NaCa4Nb3S12 in P21/c
functional: r2SCAN
V/N: 27.5 A^3/atom

monoclinic Ti$_{3}$Ni$_{4}$P$_{4}$ in Pm
functional: r2SCAN
V/N: 13.1 A^3/atom

rhombohedral ZrNF (zirconium nitride fluoride) in R$\bar{3}$m
functional: r2SCAN+D4
V/N: 13.2 A^3/atom

Ag2HgSnTe4 in I-42m, tetragonal
functional: r2SCAN+rVV10
V/N: 29.4 A^3/atom

monoclinic Rb$_{2}$NbO$_{3}$F in Cm
functional: r2SCAN
V/N: 16.6 A^3/atom

tetragonal BaLaBi in I4/mmm
functional: r2SCAN+rVV10
V/N: 39.4 A^3/atom

monoclinic LaCoN$_{3}$ in C2/m
functional: r2SCAN
V/N: 15.7 A^3/atom

hexagonal ZrRuSi in P$\bar{6}$2m
functional: r2SCAN
V/N: 15.9 A^3/atom
experimental value: volume = 15.78 Å³/atom (diffraction)

L12 La$_{3}$In in Pm$\bar{3}$m
functional: PBE
V/N: 32.7 A^3/atom
experimental value: volume = 32.88 Å³/atom (diffraction)

orthorhombic Ac$_{3}$AlO$_{6}$ in Cmc2$_{1}$
functional: r2SCAN
V/N: 17.1 A^3/atom

orthorhombic Ca$_{2}$AgAuSb$_{2}$ in Pmc2$_{1}$
functional: r2SCAN
V/N: 25.1 A^3/atom

monoclinic Na$_{3}$TaO$_{4}$ (sodium orthotantalate) in C2/m
functional: r2SCAN
V/N: 14.3 A^3/atom

BeB2C2 in P63/mmc
functional: r2SCAN
V/N: 7.8 A^3/atom

RbIn4Br5 in P4
functional: r2SCAN+rVV10
V/N: 31.6 A^3/atom

HfO2 in P-3m1
functional: r2SCAN
V/N: 14.6 A^3/atom
experimental value: HfO2 (P21/c): volume = 11.53 Å³/atom (diffraction)

monoclinic Sn$_{5}$S$_{2}$Br$_{6}$ in C2/m
functional: r2SCAN+rVV10
V/N: 29.6 A^3/atom

SrInGa in P-6m2
functional: r2SCAN
V/N: 29.2 A^3/atom

monoclinic CsBSe$_{2}$ in C2/c
functional: r2SCAN
V/N: 30.0 A^3/atom

monoclinic NaH$_{3}$S$_{2}$ in C2/m
functional: r2SCAN+rVV10
V/N: 21.2 A^3/atom

tetragonal Mg$_{3}$Hg$_{4}$Sn in P4/mmm
functional: r2SCAN
V/N: 21.9 A^3/atom

trigonal BaScPt$_{2}$Bi$_{2}$ in P3m1
functional: r2SCAN+rVV10
V/N: 27.0 A^3/atom

anti-Ruddlesden-Popper Sr$_{4}$P$_{2}$O
functional: r2SCAN
V/N: 26.4 A^3/atom

tetragonal YB$_{2}$C$_{2}$ in P4/mbm
functional: r2SCAN
V/N: 10.2 A^3/atom

tetragonal Ag$_{4}$SiO$_{4}$ (silver orthosilicate) in P4$_{2}$/n
functional: r2SCAN
V/N: 14.5 A^3/atom
experimental value: volume = 14.75 Å³/atom (diffraction)